crystal	symmetry	case	method	remark	result	lab value
La9Ru2Sn3	P-3m1	-	PET-OMat-S (machine-learned potential)	-	polycrystalline shear modulus in the Voigt-Reuss-Hill approximation 20.13 GPa; isotropic Young's modulus in the Voigt–Reuss–Hill (VRH) scheme 51.28 GPa; elastic stiffness constant C11 63.59 GPa; elastic stiffness constant C12 25.67 GPa; elastic stiffness constant C13 23.56 GPa; elastic stiffness constant C33 67.31 GPa	-
ordered In0.5Ga0.5P	P3m1, #156	-3% (0001) biaxial strain	PET-OMAD-S (machine-learned potential)	-	strain energy per atom 19.99 meV per atom; mean in-plane stress σ_∥ (positive = tensile) -4.868 GPa	-
ordered Hg0.5Cd0.5Te	P63mc, #186	-	PBEsol	-	polycrystalline shear modulus in the Voigt-Reuss-Hill approximation 13.54 GPa; isotropic Young's modulus in the Voigt–Reuss–Hill (VRH) scheme 36.63 GPa; elastic stiffness constant C11 60.89 GPa; elastic stiffness constant C12 35.29 GPa; elastic stiffness constant C13 27.99 GPa; elastic stiffness constant C33 68.69 GPa	-
In2Ga4AlSb7	R3m, #160	+3% (11-20) biaxial strain	r2SCAN	-	a-axis length 4.514 Å; c-axis length 78.28 Å; crystal density 5.123 g cm⁻³; mean NN distance 2.725 Å; shortest center-to-vertex distance in the In coordination polyhedron 2.799 Å; longest In bond length in the first coordination shell 2.897 Å	-
NaCuBi2O2S2	P-4m2	-	MACE-MPA-0+D3(BJ) (machine-learned potential)	-	polycrystalline shear modulus in the Voigt-Reuss-Hill approximation 28.11 GPa; isotropic Young's modulus in the Voigt–Reuss–Hill (VRH) scheme 75.64 GPa; elastic stiffness constant C11 140.3 GPa; elastic stiffness constant C12 72.35 GPa; elastic stiffness constant C13 57.39 GPa; elastic stiffness constant C33 97.65 GPa	-
V5RuGe2	P-4m2, #115	-	AM05	-	electronic density of states near the Fermi level (within about 0.2 eV) 0.561 states/eV per atom	-
WMo3	Fm-3m	at 5 GPa	optB88-vdW	-	speed of sound (longitudinal, polycrystalline) 6.110 km s⁻¹; v_t (polycrystal) 3.235 km s⁻¹; Θ_D (elastic) 429.7 K	-
Sc2VAsO8	Amm2, #38	+0.75% (001) biaxial strain	r2SCAN	-	strong-absorption onset (α = 10 μm⁻¹) 4.080 eV; 589 nm reflectivity 12.61 %; real refractive index (589 nm) 2.101; extinction coefficient at 589 nm 0.000; real refractive index (193 nm) 2.147; extinction coefficient at 193 nm 1.044	-
MnCoPt6Ni	Fmm2, #42	-	PET-OMat-S (machine-learned potential)	-	volume 14.1 Å^3/atom	-
MoRhCu4	F-43m, #216	-	HSE06	-	calculated band gap E_g 0.00 eV	-
Li2Ge2Te3	C2/m	-	HSE06	-	calculated band gap E_g 1.21 eV	-
CoGe	P63/mmc	started as P63/mmc	MS-PBEl	-	calculated band gap E_g 0.00 eV	CoGe (P213): band gap = 0 eV (metallic, no gap)
RuPd3Ir2Si3	Cm	-	optB88-vdW	doubtful: it includes the strain energy of another functional's geometry	energy relative to the ordered Amm2 structure 1.468 meV per atom	-
CaCu2SiSe3Te	Cm, #8	ordered, space group Cm, 44% unlike pairs	r2SCAN	doubtful: it includes the strain energy of another functional's geometry	relative energy taking the Cm atomic ordering with 54% unlike-species pairs as zero 8.674 meV per atom	-
Au4Ag4Pb	I4/mmm	-	vdW-DF-cx	-	electronic density of states near the Fermi level (within about 0.2 eV) 0.284 states/eV per atom	-
BaNi2O3	Cmmm	-	PET-OMat-S (machine-learned potential)	doubtful: it relaxed to a cell whose proportions differ from the given one's by over 8%	lowest optical phonon frequency at Γ (imaginary shown as negative) 88.89 cm-1	-